With r2SCAN+rVV10, we obtain for GaLuBaO2S2 [No. 62] a magnetic moment per atom of 0.00 Bohr magnetons per atom.

With HSE06, we obtain for chalcopyrite GaCuTe2 [No. 122] a magnetic moment per atom of 0.00 Bohr magnetons per atom.

With r²SCAN, we obtain for ReCa9O9 [No. 129] a surface energy of the most stable facet and termination of 0.77 J/m² and a work function of the most stable termination of the lowest-energy surface of 1.15 eV.

Calculations on a N-for-O substitution in delafossite AlCuO2 [No. 166] with the study of a defect (r2SCAN, against HSE06's band edges, with one trapped carrier's self-interaction removed) yield a ΔEf of the defect at midgap under optimal growth conditions for its formation of 3.23 eV.

Calculations on CuNaSe [No. 62] with DD-r2SCANH with spin-orbit coupling yield an offset of the lowest direct gap above the band gap computed with DD-r²SCANH of 0.07 eV.

With HSE06, we obtain for DyK5O4 [No. 59] a volume per atom of 22.3 Å3/atom.

With PBEsol, we obtain for Be2PdRu [No. 51] a formation energy of -0.41 eV/atom.

With r2SCAN+U, we obtain for TiO2(B) a formation energy of -3.29 eV/atom. As measured, TiO2 (rutile, P42/mnm) has a formation enthalpy of -944 kJ/mol (298 K).

With r2SCAN+rVV10, we obtain for Al4Ga13Cs6Si4As13 [No. 216] a formation energy of -0.35 eV/atom.

With r2SCAN, against HSE06's band edges, we obtain for a N-for-O substitution in AlGaCu2O4 [No. 166] an acceptor transition level of the dopant relative to the valence-band maximum of 0.61 eV and a trap depth of the deepest defect level, relative to the nearest band edge of 0.61 eV.

With r²SCAN, we obtain for CrB-type NiZr a magnetic moment per atom of 0.00 Bohr magnetons per atom.

With r²SCAN, we obtain for CaIr [I41/amd] a volume per atom of 24.2 Å3/atom.

With r²SCAN, we obtain for NaBaZrSbO6 [R3] a formation energy of -2.69 eV/atom.

Calculations on InBiO3 [No. 62] with r²SCAN yield a volume per atom of 14.5 Å3/atom. In the lab, it shows a volume of 13.99 Å³/atom (diffraction).

With r²SCAN, we obtain for zircon-type CeSiO4 a K0 of 168 GPa. Experiment gives CeSiO4 (I41/amd) a bulk modulus of 171 GPa (zircon, powder, 300 K, high-pressure synchrotron XRD).

With r²SCAN, we obtain for WCu3KS4 [No. 4] a volume per atom of 23.4 Å3/atom.

Calculations on Ti9Hf2SbO24 [No. 3] with HSEsol yield a formation energy of -3.17 eV/atom.

With r²SCAN, we obtain for ScFeSi [Pnma] a shear modulus of 70 GPa and an elastic modulus of 173 GPa.

With r²SCAN, we obtain for CaZnF4 [I41/a] a shear modulus of 18 GPa and an elastic modulus of 50 GPa.

Calculations on Cr2Li2O7 [No. 15] with r2SCAN+rVV10 yield a magnetic moment per atom of 0.00 Bohr magnetons per atom.

Calculations on WSi2N4 [No. 160] with evGW0 from r2SCAN yield a minimum direct band gap (evGW0) of 3.18 eV.

With r²SCAN, we obtain for LuLaTeO6 [No. 19] a surface energy weighted by Wulff facet area fractions of 1.13 J/m², an area fraction of the dominant facet family in the Wulff shape of 41 %, a degree of flatness of the equilibrium particle shape of 1, an elongation of the crystal's equilibrium form of 1.04, a sphericity of the Wulff shape of 0.94 and a formation energy at a particle size of 5 nm of -2.628 eV/atom.

Calculations on a dilute Se impurity in Ag2Pd [No. 12] with r²SCAN yield an enthalpy of solution of Se substituting for Ag of -0.02 eV, a ΔH_sol(Se on Ag site) at saturation of 0.69 eV, a volume change per Se atom substituting for Ag of 4.4 Å3 and a binding energy E_bind of the Se–vacancy pair (Se on the Ag sublattice) of 0.25 eV.

Calculations on Ag9Cu3V4O16 [P1] with r²SCAN yield a formation energy of -1.30 eV/atom.